Computed values

| Compound | Space group | System | Functional | Theoretical band gap [eV] | experiment |
|---|---|---|---|---|---|
| RbK2Cu3P2 | R-3m, #166 | - | r²SCAN+D4 | 1.4 | - |
| CsTlCu2Br3Cl | P1 | - | HSE06 | 3.9 | - |
| TaNiSi | F-43m, #216 | - | HSE06 | 0.0 | - |
| Sn6SSe3Te2 | Pmm2 | on the lattice of Pb6SSe3Te2 | HSE06 | 0.2 | - |
| ordered Ga0.25Sc0.25In0.5N | C2/m, #12 | - | SOGGA | 0.8 | - |
| LiScPt | P21/m, #11 | - | HISS+SOC | 0.0 | - |
| Cs2AgScBr6 | Fm-3m | - | LAK | 3.4 | - |
| double perovskite MgLa2GeO6 | - | - | GW (G0W0@HSE06) | 6.9 | - |
| ZrTiSi | I4/mmm, #139 | +1.2% (001) biaxial strain | HSE06 | 0.0 | - |
| InGa5Sb4As2 | P1, #1 | - | WC | 0.0 | - |
| Ag2BiGaS4 | I-4, #82 | using the Ag2BiGaSe4 cell parameters | RS-DDH+SOC | 1.9 | - |
| CrRh4 | I4/m | -0.5% uniaxial strain along [100] | r²SCAN+rVV10 | 0.0 | - |
| Ta2W | P4/nmm | - | PBEsol | 0.0 | - |
| SrMg2Se3 | Immm, #71 | using the CaMg2Se3 cell parameters | SG4 | 2.0 | - |
| Na2CdSnS4 | I-4, #82 | - | optB88-vdW | 1.8 | - |
| Ba2ScSbO6 | Fm-3m, #225 | +1.5% (001) biaxial strain | r²SCANh+SOC | 4.9 | unstrained Ba2ScSbO6 (Fm-3m): band gap 4.2 eV (powder, diffuse reflectance) |
| Ti6PdAs2 | P-62m, #189 | - | HSE06 | 0.0 | - |
| scheelite-type BaWO4 | - | -3% (001) biaxial strain | DSH | 8.1 | - |
| Li2SrSe2 | P-3m1, #164 | - | evGW0@PBEsol | 4.5 | - |
| TaIr5 | Cmmm, #65 | +1.5% (001) biaxial strain | r²SCAN | 0.0 | - |
| SrCa2Se3 | P-3m1, #164 | using the SrCa2S3 cell parameters | HSE06 | 2.7 | - |
| LiLaCoCu | C2 | - | HSE06 | 0.0 | - |
| LaCuGa | C2/m, #12 | - | HSE06 | 0.0 | - |
| InTaO4 | Cmmm, #65 | +3% shear deformation between [010] and [100] | BLYP | 2.2 | - |
| Li2ZnIn2Se4S | Cm, #8 | - | PBEsol | 1.4 | - |
| PbBeSnTe3 | Imm2 | - | HSE06 | 0.0 | - |
| La2AuCu | Pm, #6 | - | LDA | 0.0 | - |
| Zr3CuAl3Ge2 | P-62m | - | OFR2 | 0.0 | - |
| LiCo2Si | Fm-3m | on the lattice of MnCo2Si | AM05 | 0.0 | - |
| Na2MnSnS4 | I-4, #82 | using the Na2MnSnSe4 cell parameters | GW (G0W0@r²SCAN) | 2.7 | unstrained NaSn0.5Mn0.5S2 (alloy, trigonal, R-3m): band gap 0.7 eV |
| Mo2P3 | P-6m2 | +1.5% biaxial strain in the (0001) plane | HSE06 | 0.0 | - |
| In2STe2 | Cm, #8 | - | r²SCANh | 2.0 | - |